Simulation summary

Formula; Space group; System; Method; Remark; Result; expt.
Hf3FeN; Cmcm; (023) surface; DFT (r2SCAN); -; work function 3.88 eV; -
BaPb4Zr5O15; Cm; -; hybrid DFT (HSE06); -; computed band gap with spin-orbit coupling 3.98 eV; -
cadmoselite (cadmium selenide); -; -; hybrid DFT (HSE06); -; computed least direct gap 1.58 eV; band gap = 1.74 eV (hexagonal)
olivine-type lithium manganese arsenate; -; -; r2SCAN+U; -; energy of formation -1.95 eV per atom; -
HfZr4N6; C2/m; -; DFT (r2SCAN); -; energy of formation -1.86 eV per atom; -
MnPd5Si; P4/mmm; -; r2SCAN+rVV10; -; computed band gap 0.00 eV; -
CaF4Hg; P4/mmm; -; hybrid DFT (HSE06); -; computed least direct gap 4.49 eV; -
Al2Hf6N; Fm-3m; -; DFT (r2SCAN); -; "shear modulus 49 GPa; Young's modulus 132 GPa"; -
skutterudite cobalt triarsenide; -; -; DFT (r2SCAN); -; net moment 0.00 μB per atom; -
Cs2InCl5; P4/mmm; -; hybrid DFT (HSE06); -; computed band gap 4.22 eV; -
ordered Mg0.75Zn0.25Se; P-43m; -; HSE06 with spin-orbit coupling where it matters, averaged at 300 K, over all directions; -; mean hole mass in HSE06 1.13 mₑ; -
La3CdAlS7; P63; -; hybrid DFT (HSE06); -; computed band gap 3.36 eV; -
LuRh2Tl; Fm-3m; (331) surface; DFT (r2SCAN); -; work function 3.73 eV; -
Fe4MnSi2V; R-3m; -; DFT (r2SCAN); -; "density 7.41 g/cm³; energy above competing phases 40 meV/atom; cohesive energy 4.76 eV/atom; states at Fermi level 0.33 per eV per atom"; -
CoFeMn2P2(012) surface; Pmc21; -; DFT (r2SCAN); -; surface energy 1.82 J/m²; -
Zr2IrAl3; R-3m; (20-25) surface; DFT (r2SCAN); -; work function 3.97 eV; -
Mg6YZr; P4/mmm; -; r2SCAN+rVV10; -; "density 2.88 g/cm³; energy above competing phases 22 meV/atom; cohesive energy 2.68 eV/atom; states at Fermi level 0.23 per eV per atom"; -
AsLaPt3; P4/nmm; -; DFT (r2SCAN); -; "shear modulus 61 GPa; Young's modulus 161 GPa"; -
Rb2Sn3O7; Pnma; -; r2SCAN+rVV10; -; energy of formation -1.93 eV per atom; -
CsIn5S8; C2/m; -; r2SCAN+rVV10; -; net moment 0.00 μB per atom; -
LTO La2NiO4; -; Mg interstitial; r2SCAN+U; with the framework broken; binding energy of one added Mg atom -0.31 eV; -
Ag2HgSnSeS3; Pc; -; hybrid DFT (HSE06); -; "computed least direct gap 1.07 eV; computed band gap with spin-orbit coupling 1.05 eV; density 5.71 g/cm³; energy above competing phases 4 meV/atom"; -
CuAu-ordered In0.5Ga0.5P; -; -; HSE06 with spin-orbit coupling where it matters, at 300 K; -; density-of-states mass of the holes in HSE06 0.51 mₑ; -
La3Ni3Sn4; I-43d; -; DFT (r2SCAN); -; "density 7.55 g/cm³; energy above competing phases 81 meV/atom; cohesive energy 4.47 eV/atom; states at Fermi level 1.00 per eV per atom"; -
gallium phosphide; -; -; DFT (r2SCAN); -; volume 20.3 Å³ per atom; volume = 20.24 Å³/atom (diffraction)
Hg2P4SiSn; I-4; Hg self-interstitial; DFT (r2SCAN); -; "volume that one added Hg atom takes up 33.8 Å³; change of the cell's net moment with one Hg atom added 0.00 μB"; -
CoCu16In7O32; P1; -; r2SCAN+U; -; net moment 0.00 μB per atom; -
Mg11Mn2O13; Immm; -; hybrid DFT (HSE06); -; computed band gap 4.12 eV; -
double perovskite Ba2O6SbY; -; -; evGW0 from r2SCAN; -; least direct gap by evGW0 6.69 eV; -
CaSnSr; Pnma; -; QSGW with the vertex; -; "band gap by QSGW with the vertex 0.81 eV; least direct gap by QSGW with the vertex 0.81 eV"; -
Bi12O28ReTa3; P1; -; DFT (r2SCAN); -; "density 9.32 g/cm³; energy above competing phases 30 meV/atom; cohesive energy 4.92 eV/atom"; -
Al5Ba(30-31) surface; P6/mmm; -; r2SCAN+rVV10; -; surface energy 0.95 J/m²; -